DFT results

Within GGA-PBEsol, AlFe4Co8Si3 in Pm-3m, No. 221 (+3% (001) biaxial strain) is found to have a volume per atom of 11 A^3/atom.
Within HSE, stannite Cu2ZnSiTe4 in I-42m (+0.8% biaxial strain in the (001) plane) is found to have a volume per atom of 27 A^3/atom.
Hf7Pb2O16 in R-3, No. 148 was studied in HSE, where its theoretical lowest direct bandgap equals 4.926 eV.
PbRb2Sb2 in Ibam, No. 72 was studied in GGA-PBEsol, where its minimum optical phonon frequency ω_min at the Γ point (imaginary modes negative) equals 29.93 1/cm.
Within GGA-PBEsol, Bi2Fe2Cs in I4/mmm, No. 139 (remark: without LO-TO splitting) is found to have a maximum zone-center phonon frequency (no LO-TO splitting) of 229 1/cm.
Within DFT-LDA, ordered Mg0.5Cd0.5CoNiIn in P-4m2, No. 115 (4 GPa) is found to have a magnetic moment per atom of 0.0 μB per atom.
ZnNaK2F6 in I4/m, No. 87 was studied in DFT-LDA, where its density of states within about 0.2 eV of the Fermi energy equals 0.860 states/eV per atom.
LaSrNaBr6 in P3, No. 143 was studied in vdW-DF2 (remark: doubtful: it includes the strain energy of another functional's geometry), where its ΔHf equals -2.3 eV per atom.
D019 Co3Mo in P63/mmc was studied in TPSS, where its magnetic moment per atom equals 0.3 μB per atom.
Within GGA-PBEsol, UCs2O2I4 in C2/m, No. 12 (remark: doubtful) is found to have a mean clamped-ion dielectric constant of 3.868 and a n_avg (long-wavelength limit, mean over directions) of 1.967.
Within MVS, ferroelectric thiourea (thiocarbamide) is found to have a theoretical lowest direct bandgap of 4.075 eV.
Within r²SCAN, K5H4F in R-3m, No. 166 is found to have a threshold energy for strong absorption (10 per micrometer) of 4.171 eV, a spectral reflectance at 589 nm of 5.693 %, a real refractive index (589 nm) of 1.627, a 589 nm extinction coefficient of 0.000, a real refractive index (193 nm) of 1.064 and a 193 nm extinction coefficient of 0.975.
O3-lithium chromite was studied in GGA-PBEsol (remark: not the ground state), where its maximum local spin moment equals 2.805 μB. Experimentally, LiCrO2 (R-3m) has an ordered moment of 2.68 μB (for Cr, give or take 0.13).
Within r²SCAN, Ta4N3 in I4/mmm is found to have a ΔHf of -1.1 eV per atom.
BiCuO2 in P63/mmc, No. 194 was studied in HSE, where its cell parameter a equals 3.701 Å, its c lattice constant equals 11.60 Å, its D_calc equals 7.349 g/cm3 and its average nearest-neighbor distance ⟨dNN⟩ equals 1.964 Å.
NiBaGe2 in R-3m, No. 166 was studied in r²SCAN, where its density of states within about 0.2 eV of the Fermi energy equals 0.395 states/eV per atom and its average electron speed at the Fermi level equals 5.546 10⁵ m/s.
Within SCAN+rVV10, cubic caesium silver bismuth chloride (-2.25% (001) biaxial strain) is found to have a hole conductivity effective mass (directional harmonic mean) of 0.400 mₑ.
Within r²SCAN, MgHgSi2As4 in Aem2 (remark: doubtful: it includes the strain energy of another functional's geometry) is found to have a relative energy vs. I-4 ordering of 39.38 meV/atom.
Within GGA-PBEsol, ZnAg4Sr in P-6m2, No. 187 is found to have a C44 of 24.93 GPa, a ν (Hill average) of 0.340, a vL (polycrystal) of 3.757 km/s, a shear sound speed (polycrystalline) of 1.850 km/s and a Debye temperature (elastic) of 226.3 K.
CSe2 (carbon diselenide) in P42/mnm, No. 136 was studied in rMGGAC, where its theoretical lowest direct bandgap equals 2.680 eV.
Within HSE, La3Ca3As2PS3 in Cm, No. 8 is found to have a theoretical energy gap of 1.3 eV.
Ni10Mn in C2/m, No. 12 (uniaxial strain ∥ [010]: +3.6%) was studied in r²SCAN, where its density of states within about 0.4 eV of the Fermi energy equals 0.987 states/eV per atom, its spin polarization near the Fermi level equals -67.41 % and its maximum local spin moment equals 3.532 μB.
Within DFT-LDA, half-Heusler NiYSb (biaxially strained by +1.6% in the (001) plane, cell otherwise fixed) (remark: doubtful: the gap is so narrow that the bands may be inverted) is found to have a hole conductivity effective mass (directional harmonic mean) of 0.256 mₑ.
Within PBEsol+D3(BJ)-ATM, Al3Pd2U in P6/mmm, No. 191 (remark: not the ground state) is found to have a shear sound speed (polycrystalline) of 2.968 km/s and a Debye temperature (elastic) of 385.6 K.
Within MACE-MPA-0 (machine-learned potential), HgAg2SiSSe3 in Cm, No. 8 (remark: without LO-TO splitting) is found to have a maximum zone-center phonon frequency (no LO-TO splitting) of 464 1/cm.
Within r2SCAN+rVV10, AlBNP in C2/m is found to have a D_calc of 2.707 g/cm3, an average nearest-neighbor distance ⟨dNN⟩ of 1.669 Å, a cell parameter a of 12.46 Å, a unit-cell edge length b of 3.215 Å, a c lattice constant of 5.579 Å and a β (conventional cell) of 114.7 °.
Within GGA-PBEsol, Ni8Co4Fe in C2/m, No. 12 (8 GPa) is found to have a volume per atom of 10 A^3/atom.
Within rev-vdW-DF2, Sn2SBr2 in R-3m, No. 166 is found to have a me* of 0.27 mₑ.
Within r²SCAN, IrLi4O4 in I4/m, No. 87 (remark: not the ground state; doubtful) is found to have a hole conductivity effective mass (directional harmonic mean) of 0.895 mₑ.
NiCoMn6 in P-6m2, No. 187 was studied in rev-vdW-DF2, where its magnetic moment per atom equals 0.0 μB per atom.
Within DFT-LDA, ordered NaTaSe1.5S0.5 in P3m1, No. 156 is found to have a volume per atom of 19 A^3/atom.
Within GGA-PBEsol, FeRu2Nb in P4/mmm, No. 123 is found to have a cell parameter a of 3.101 Å, a c lattice constant of 5.889 Å, a D_calc of 10.29 g/cm3 and an average nearest-neighbor distance ⟨dNN⟩ of 2.624 Å.